Computed values

* Ag7Cu2 (space group R-3): HSE06 hybrid DFT (remark: doubtful: it includes the strain energy of another functional's geometry) formation energy per atom 0.06 eV per atom
* Hf4AlC2Se (space group P-6m2): vdW-DF3-opt1 (remark: doubtful: it includes the strain energy of another functional's geometry) formation energy per atom -1.01 eV per atom
* NbNi2Te2Se (space group P2_1/m): DFT (PBEsol) (remark: doubtful: it includes the strain energy of another functional's geometry) formation energy per atom -0.36 eV per atom
* TiNiGe (space group P-62m): PET-OMat-S (machine-learned potential) formation energy per atom -0.63 eV per atom
* Mg2Cd3Te5 (space group I-4m2): PBEsol+D3(BJ) (remark: doubtful: it includes the strain energy of another functional's geometry) formation energy per atom -0.40 eV per atom
* HfZr2TiS4O4 (space group C2): HSE06 hybrid DFT formation energy per atom -2.32 eV per atom
* La5Ag4Al (space group P4/mmm): PET-OMat-S (machine-learned potential) formation energy per atom -0.29 eV per atom
* Ga4AlIn3As4Sb4 (space group Cm): vdW-DF-C09 (remark: doubtful: it includes the strain energy of another functional's geometry) formation energy per atom 0.01 eV per atom
* BaRhPt2Ga4 (space group R-3m): HSE06 hybrid DFT (remark: doubtful: it includes the strain energy of another functional's geometry) formation energy per atom -0.80 eV per atom
* Fe10Ga5Sn (space group Immm): SevenNet-l3i5 (machine-learned potential) formation energy per atom -0.12 eV per atom
* Ni2SnAs (space group Pmmn): r2SCAN meta-GGA formation energy per atom -0.29 eV per atom
* MgZrAg (space group P4/nmm): DFT (PBEsol) formation energy per atom -0.16 eV per atom
* Mo4S2Te3Se3 (space group Pm): PET-OMat-S (machine-learned potential) (remark: doubtful: it includes the strain energy of another functional's geometry) formation energy per atom -0.55 eV per atom
* Cs2Fe2I5Br (space group Cm): DFT (PBEsol) formation energy per atom -0.92 eV per atom
* AgCuF3 (space group Pnma): AM05 (remark: doubtful: it includes the strain energy of another functional's geometry) formation energy per atom -1.26 eV per atom
* NiPd7Cu4Sn4 (space group P-43m): SCAN+rVV10 (remark: doubtful: it includes the strain energy of another functional's geometry) formation energy per atom -0.34 eV per atom
* BaSr3Ca4Sn4 (space group Pm): PET-MAD-S 1.6 (machine-learned potential) formation energy per atom -0.82 eV per atom
* ScPtAgIn (space group F-43m): r2SCAN meta-GGA formation energy per atom -0.72 eV per atom
* NaIO3 (space group Pnma): HSE06 hybrid DFT formation energy per atom -0.84 eV per atom; vs observed: formation enthalpy = -481.8 kJ/mol (298.15 K, National Bureau of Standards evaluation of thermochemical measurements)
* LaTl2BiSe4 (space group P2/m): SOGGA11 formation energy per atom -0.85 eV per atom
* Sc4Ir3 (space group R-3m): r2SCAN+SOC formation energy per atom -1.00 eV per atom
* FeGa4In (space group I4/mcm): PET-OMat-S (machine-learned potential) formation energy per atom -0.01 eV per atom
* NbV4Pt5 (space group P4/mmm): r2SCAN meta-GGA formation energy per atom -0.62 eV per atom
* KICl2 (space group P63/mmc): r2SCAN meta-GGA formation energy per atom -1.28 eV per atom